DFT results

Task: estimate the r²SCAN result for Nb₂Ni₃Si in P6₃/mmc.
Answer: rigidity modulus 119 GPa and modulus of elasticity 304 GPa

Task: estimate the r²SCAN result for Zr2Sn in Pnma.
Answer: rigidity modulus 47 GPa and modulus of elasticity 123 GPa

Q: What does r²SCAN give for Pd₅GaAs in P4/mmm?
A: The rigidity modulus is 65 GPa and the modulus of elasticity is 173 GPa.

Q: What does r²SCAN give for Ti3VO6 in Cc?
A: The rigidity modulus is 79 GPa and the modulus of elasticity is 209 GPa.

Q: What does r²SCAN give for La₄Gd₁₂Al₁₆O₄₇ in Pm?
A: The rigidity modulus is 120 GPa and the modulus of elasticity is 299 GPa.

Task: estimate the GGA-PBEsol result for LaNiGa in P4/nmm.
Answer: rigidity modulus 10 GPa and modulus of elasticity 29 GPa

Task: estimate the r²SCAN+rVV10 result for Al₆CrO₁₂ in R3̄.
Answer: rigidity modulus 129 GPa and modulus of elasticity 329 GPa

Task: estimate the r²SCAN result for LaO(NO₃) in Pcca.
Answer: rigidity modulus 30 GPa and modulus of elasticity 76 GPa

Task: estimate the r²SCAN result for Pb₂ZrO₄ in P4₂/mbc.
Answer: rigidity modulus 15 GPa and modulus of elasticity 40 GPa

Task: estimate the r²SCAN result for Mo2GeB2 in I-4m2.
Answer: rigidity modulus 128 GPa and modulus of elasticity 319 GPa

Q: What does r²SCAN give for Au in P4132?
A: The rigidity modulus is 5 GPa and the modulus of elasticity is 14 GPa.
Experimentally, Au (Fm-3m) has a shear modulus of 27 GPa. Experimentally, Au (fcc, Fm-3m) has a Young's modulus of 78.5 GPa (hard-drawn metal).

Task: estimate the r²SCAN+rVV10 result for Co₂GaSb in P2₁.
Answer: rigidity modulus 68 GPa and modulus of elasticity 175 GPa